RPBE predicts that tetragonal Al2CuRh3 in P4/mmm, #123 (remark: +0.05 eV and −0.23 eV on other faces) has an adsorption energy of OH by RPBE of -0.35 eV.

r2SCAN predicts that orthorhombic Ni4Zr3Si4 in Immm, #71 has a shear modulus of 117 GPa and a Young's modulus of 289 GPa.

r²SCAN+rVV10 predicts that rhombohedral bismuth(III) selenide has a formation energy of -0.4 eV per atom. Measurements on it find a formation enthalpy of -145.5 kJ/mol (298.15 K).

r²SCAN+rVV10 gives monoclinic ZnAuLaAs2 in Cm, #8 a volume of 22 Å³ per atom.

r2SCAN gives interstitial H in Mn5GeSi2 in Amm2 a binding energy of one added H atom of -0.04 eV and a volume that one added H atom takes up of -0.3 Å³.

r²SCAN+rVV10 gives orthorhombic TiSCl in Pmmn, #59 a density of 3.17 g/cm³ and a cohesive energy of 4.87 eV/atom.

B3LYP predicts that triclinic Al8Ga3InP12 in P1, #1 has a theoretical band gap of 3.0 eV.

r2SCAN predicts that monoclinic BiCaO2Cl(20-1) in P21/m, #11 has a surface energy of 0.4 J/m².

r2SCAN gives orthorhombic ZrO2 (zirconium dioxide) in Pbcn, #60 a volume of 12 Å³ per atom. In experiments on ZrO2 (P21/c), the volume is 11.72 Å³/atom (diffraction).

r2SCAN predicts that KZnP in P63/mmc has a density of 3.10 g/cm³, an energy above competing phases of -105 meV/atom and a cohesive energy of 2.50 eV/atom.

r2SCAN gives trigonal PdO2 (palladium dioxide) in P-3m1, #164 a bulk modulus of 62 GPa.

r2SCAN gives tetragonal Ru3Ta2Ca in P4/mmm, #123 a density of 11.38 g/cm³, an energy above competing phases of -5 meV/atom, a cohesive energy of 6.49 eV/atom and a states at Fermi level of 0.28 per eV per atom.

r2SCAN gives MnZr2N3 in Immm a shear modulus of 141 GPa and a Young's modulus of 356 GPa.

r2SCAN gives tetragonal NbGdNaKO5(111) in P4/nmm, #129 a surface energy of 0.7 J/m².

r2SCAN predicts that monoclinic PtAgTe4 in P2/m, #10 has a bulk modulus of 39 GPa.

G0W0 with spin-orbit coupling gives Ga2SeS2 in I41md a theoretical band gap of 4.0 eV.

r²SCAN+rVV10 gives tetragonal Nb5Ta2 in I4/mmm, #139 a shear modulus of 39 GPa and a Young's modulus of 110 GPa.

the study of a defect (r²SCAN, against HSE06's band edges) predicts that the Li interstitial in monoclinic SnHgCu2Se2S2 in C2, #5 has a defect's formation energy in mid-gap, under the growth that favours it of 0.47 eV and an interstitial's formation energy in mid-gap, from its element of -1.51 eV.

r2SCAN predicts that InSiS3 in P-31m (temperature: 300, carriers: electrons, doping: 19) has a ratio of the best axis's peak power factor with electrons at 300 K by AMSET to the worst axis's at that doping of 1.1, a peak figure of merit with electrons at 300 K for an assumed lattice of 0.13, an electrons' deformation potential of 3.8 eV and an electronic permittivity, as AMSET was given it of 6.3.

PBEsol ΔSCF, scaled to measurement gives orthorhombic Ba2SiO4 in Pnma an estimated energy of Ce³⁺'s lowest 4f-5d absorption of 3.87 eV.

r²SCAN+rVV10 gives trigonal ZrMo2O8 (zirconium molybdate) in P-3m1, #164 a volume of 15 Å³ per atom. Experimentally, ZrMo2O8 (C2/c) has a volume of 13.00 Å³/atom (diffraction).

r2SCAN predicts that hexagonal Hg3Rh2Sc3(30-31) in P-62m, #189 has a surface energy of 1.3 J/m².

BEEF-vdW, on RPBE's structures predicts that tetragonal CuCoZr4(211) in I422, #97 (slab: large) has an adsorption energy of H by BEEF-vdW of -0.98 eV.

r2SCAN gives the (001) surface of Au7CdAl2 in I4/mmm a surface energy of 1.0 J/m².

r2SCAN predicts that orthorhombic CoNbB2(210) in Pnma, #62 has a work function of 4.6 eV.

r²SCAN+rVV10 gives orthorhombic NiTaSi in Pnma, #62 a volume of 13 Å³ per atom.

r2SCAN gives the (001) face of orthorhombic BaGe2O5 (barium digermanate) in Cmce, #64 an ionization energy of 5.0 eV.

r2SCAN gives orthorhombic Ni3La3Si7 in Amm2, #38 a mean energy of a set of vacancies of 1.28 eV.

r2SCAN gives monoclinic Fe3Sr8N8 in C2/m, #12 (remark: the magnetic order is undecided) a largest atomic moment of 2.56 μB, a magnetisation of 0.00 T, a size of the spin polarisation at Fermi level of 0.00 % and a lead of parallel spins over the best other order of -5 meV per magnetic atom.

r2SCAN predicts that cubic CoZr2 in Fd-3m, #227 has a volume of 19 Å³ per atom. When CoZr2 (I4/mcm) is measured, the volume is 18.62 Å³/atom (diffraction).

r2SCAN predicts that scheelite-type gadolinium arsenate has a magnetic moment of 0.0 μB per atom.

an optimally tuned hybrid (PBE-based) predicts that cubic antiperovskite lithium oxychloride has a theoretical excess of the least direct gap over the band gap, by the optimally tuned hybrid of 0.00 eV, a tuned share of exact exchange at short range of 33.2 % and a spread of the Wannier function that it's tuned on of 2.44 Å².